First-principles data

Within MACE-MPA-0 (machine-learned potential), SrMg3La2 (space group P4/mmm) is found to have a G_Hill of 18.74 GPa, an E_VRH of 47.06 GPa, an elastic constant C11 of 47.03 GPa, an elastic constant C12 of 25.64 GPa, an elastic constant C13 of 25.13 GPa and an elastic constant C33 of 43.23 GPa.
NiPtBi2O8 (space group P2/m, monoclinic) was studied in DFT-r2SCAN, where its average DOS within approximately ±0.4 eV of the Fermi level equals 0.182 states/eV per atom, its spin polarisation of the electronic states near the Fermi level equals -8.86 % and its largest local magnetic moment (spin contribution) equals 1.582 μ_B.
Within HSE12s, the (010) surface of NiPS (space group P21/c) (5.5 Å film) (remark: doubtful) is found to have an electron affinity χ of 5.26 eV.
In experiments on CdO (Fm-3m), the volume is 12.94 Å³/atom (diffraction). B1 cadmium oxide was studied in r²SCAN+D3(BJ), where its cell volume per atom equals 13.0 A^3/atom.
Within DFT-r2SCAN, ordered AlP0.6Sb0.4 (space group Imm2, orthorhombic) is found to have a formation energy of -0.50 eV atom⁻¹.
TiV5 (space group Cmmm, orthorhombic) was studied in rVV10, where its average DOS within approximately ±0.2 eV of the Fermi level equals 1.741 states/eV per atom.
Sr2Sc2O5 (space group C2/m, monoclinic) was studied in DFT-PBEsol, where its formation energy equals -3.22 eV atom⁻¹.
A neutral vacant zirconium site (VZr) in Zr4InGe (space group P4/mcc, tetragonal) (24-atom cell) was studied in DFT-r2SCAN, where its mean radial displacement of the defect's first coordination shell (positive outward) equals -0.454 angstrom and its largest displacement of a host atom equals 1.397 angstrom.
A neutral vacant bismuth site (VBi) in TiPd6Bi (space group P4/mmm, tetragonal) (32-atom cell, from the pure elements) was studied in DFT-PBEsol, where its E_f equals 1.62 eV.
Sb8SeS5Te6 (space group Cm) was studied in rev-vdW-DF2, where its cell volume per atom equals 28.6 A^3/atom.
Within PBE0-1/3, substitutional phosphorus on the oxygen site (PO) (next to 3 Zr) in PbZrO3 (lead zirconate) (space group P21/c, monoclinic) (1 in 24) is found to have a calculated electronic gap between occupied and empty levels of 2.595 eV, a net magnetic moment of the simulation cell (spin only) of 1 μ_B and a largest local magnetic moment (spin contribution) of 0.419 μ_B.
Within rev-vdW-DF2, substitutional aluminum on the mercury site (AlHg) (site 2 of 4) in MgCd2Hg4Te7 (space group P1, triclinic) (1 in 8) is found to have a calculated electronic gap between occupied and empty levels of 0.000 eV.